{"compound": "TaVC", "space_group": "P-3m1", "system": "on the lattice of TaNbC", "method": "PBEsol", "calculated band gap [eV]": 0.00}
{"compound": "rock-salt SnSb", "space_group": "Fm-3m", "method": "optB86b-vdW", "elastic constant C44 [GPa]": 15.34, "Poisson's ratio (Hill average)": 0.292, "longitudinal speed of sound in a polycrystal [km/s]": 3.620, "transverse speed of sound in a polycrystal [km/s]": 1.960, "elastic Debye temperature [K]": 211.7, "experiment": "SnSb (rhombohedral, incommensurately modulated superlattice, R-3m): Debye temperature 208 K (calorimetric, specific heat)"}
{"compound": "NbW3S2Se6", "space_group": "Pm", "method": "GFN1-xTB (tight binding)", "density of states within about 0.4 eV of the Fermi level [states/eV per atom]": 0.296, "shear modulus (Hill average) [GPa]": 31.06, "Young's modulus (Hill average) [GPa]": 78.27}
{"compound": "hcp gold", "method": "r2SCAN", "mean Fermi velocity [10⁵ m/s]": 13.40}